Compound  Space group  Method  Result  expt.
gallium aluminum nitride (GaAl₂N₃)  Cm, #8  r2SCAN  RI for light linearly polarised in the direction θ = 28° (from z), φ = 0° (from x) 2.123; n (E ∥ b) 2.126; RI for light linearly polarised in the direction θ = 62° (from z), φ = 180° (from x) 2.162  GaAl2N3 (alloy, P63mc): refractive index 2.174 (film, in the basal plane, prism coupling at 632.8 nm)
Be₂Er₂GeO₇  P4̄2₁m, #113  r2SCAN  ordinary refractive index 1.890; n (E ∥ c) 1.850  -
BaSi6N8  Imm2  r2SCAN  index of refraction for a-polarized light 2.080; n (E ∥ b) 2.102; n (E ∥ c) 2.130  -
niobium molybdenum oxide (Nb₂MoO₈)  P1, #1  r2SCAN  RI for light linearly polarised in the direction θ = 83° (from z), φ = 56° (from x) 2.124; RI for light linearly polarised in the direction θ = 84° (from z), φ = 147° (from x) 2.186; RI for light linearly polarised in the direction θ = 9° (from z), φ = −81° (from x) 2.310  -
AsS₂  P2₁, #4  r²SCAN and r²SCAN+rVV10  n (E ∥ b) 2.587; RI for light linearly polarised in the direction θ = 89° (from z), φ = 180° (from x) 2.732; RI for light linearly polarised in the direction θ = 1° (from z), φ = 0° (from x) 2.842  -
ordered In₀.₂₅Ga₀.₇₅N  Cm, #8  r2SCAN  n (E ∥ b) 2.436; RI for light linearly polarised in the direction θ = 38° (from z), φ = 180° (from x) 2.443; RI for light linearly polarised in the direction θ = 52° (from z), φ = 0° (from x) 2.484  -
rhombohedral perovskite caesium germanium iodide  -  r²SCAN and r²SCAN+rVV10  ordinary refractive index 2.617; n (E ∥ c) 2.596  -
GaInZnTe₂Se₂  C2, #5  r2SCAN  n (E ∥ b) 2.763; RI for light linearly polarised in the direction θ = 23° (from z), φ = 180° (from x) 2.795; RI for light linearly polarised in the direction θ = 67° (from z), φ = 0° (from x) 2.818  -
BiCa₂Sr₂SbO  I4mm, #107  r²SCAN and r²SCAN+rVV10  ordinary refractive index 2.844; n (E ∥ c) 2.708  -
CdLi₂SiO₄  Pmn2₁, #31  r2SCAN  index of refraction for a-polarized light 1.775; n (E ∥ b) 1.705; n (E ∥ c) 1.757  -
Al₄CdP₄Se  R3m, #160  r2SCAN  ordinary refractive index 2.661; n (E ∥ c) 2.730  -
mercury phosphide (HgP₂)  R3m, #160  r²SCAN and r²SCAN+rVV10  ordinary refractive index 4.434; n (E ∥ c) 3.322  -
SrNb2V2O11  Cm  r2SCAN  RI for light linearly polarised in the direction θ = 1° (from z), φ = 180° (from x) 2.014; RI for light linearly polarised in the direction θ = 89° (from z), φ = 0° (from x) 2.182; n (E ∥ b) 2.189  -
BaLiB₉O₁₅  R3c, #161  r2SCAN  ordinary refractive index 1.544; n (E ∥ c) 1.560  -
copper cadmium gallium telluride (CuCd₂GaTe₄)  I4̄2m, #121  r²SCAN and r²SCAN+rVV10  ordinary refractive index 3.086; n (E ∥ c) 3.054  -
IrSi₃As₂  P1, #1  r2SCAN  RI for light linearly polarised in the direction θ = 73° (from z), φ = −162° (from x) 3.961; RI for light linearly polarised in the direction θ = 65° (from z), φ = 100° (from x) 4.185; RI for light linearly polarised in the direction θ = 30° (from z), φ = −41° (from x) 4.250  -
SiP2Se6  R3  r2SCAN  ordinary refractive index 3.130; n (E ∥ c) 2.320  -
ordered Ba₀.₇₅Ca₀.₂₅O  Amm2, #38  r2SCAN  index of refraction for a-polarized light 1.950; n (E ∥ b) 1.953; n (E ∥ c) 1.932  -
silver indium selenide (AgIn₅Se₈)  P4̄2m, #111  r2SCAN  ordinary refractive index 2.712; n (E ∥ c) 2.701  -
Sr2MgZrS5  Cmc21  r2SCAN  index of refraction for a-polarized light 2.457; n (E ∥ b) 2.408; n (E ∥ c) 2.229  -
Cd2ZnSe2S  Cmc21  r2SCAN  index of refraction for a-polarized light 2.473; n (E ∥ b) 2.454; n (E ∥ c) 2.461  -
ordered SnSe₀.₂₅S₀.₇₅  Pm, #6  r2SCAN  RI for light linearly polarised in the direction θ = 88° (from z), φ = 0° (from x) 3.495; RI for light linearly polarised in the direction θ = 2° (from z), φ = 180° (from x) 3.623; n (E ∥ b) 3.753  -
barium copper oxide (Ba₂Cu₂O₅)  Pna2₁, #33  r2SCAN  index of refraction for a-polarized light 2.563; n (E ∥ b) 1.913; n (E ∥ c) 2.276  -
Al₂SiTe  I4̄2d, #122  r2SCAN  ordinary refractive index 3.120; n (E ∥ c) 3.097  -
lanthanum silver indium sulfide (La₂AgInS₅)  Cmc2₁, #36  r2SCAN  index of refraction for a-polarized light 2.753; n (E ∥ b) 2.716; n (E ∥ c) 2.764  -
NbCa₂O₃N  Cmc2₁, #36  r2SCAN  index of refraction for a-polarized light 1.981; n (E ∥ b) 2.156; n (E ∥ c) 2.191  -
SrLaMgNbO6  I-4  r2SCAN  ordinary refractive index 2.083; n (E ∥ c) 2.126  -
ZnInGaSe3S  P1  r2SCAN  RI for light linearly polarised in the direction θ = 79° (from z), φ = 148° (from x) 2.520; RI for light linearly polarised in the direction θ = 56° (from z), φ = −115° (from x) 2.528; RI for light linearly polarised in the direction θ = 36° (from z), φ = 43° (from x) 2.550  -
BaCu2SnSe4  Ama2  r²SCAN and r²SCAN+rVV10  index of refraction for a-polarized light 2.974; n (E ∥ b) 2.761; n (E ∥ c) 3.080  -
SbSeS₅  P1, #1  r2SCAN  RI for light linearly polarised in the direction θ = 80° (from z), φ = −129° (from x) 2.250; RI for light linearly polarised in the direction θ = 17° (from z), φ = 105° (from x) 2.432; RI for light linearly polarised in the direction θ = 76° (from z), φ = −37° (from x) 2.516  -
ordered MgSnAs₁.₅P₀.₅  C2, #5  r2SCAN  n (E ∥ b) 2.996; RI for light linearly polarised in the direction θ = 23° (from z), φ = 180° (from x) 3.000; RI for light linearly polarised in the direction θ = 67° (from z), φ = 0° (from x) 3.114  -
KZnCO₃F  P6̄c2, #188  r2SCAN  ordinary refractive index 1.613; n (E ∥ c) 1.487  -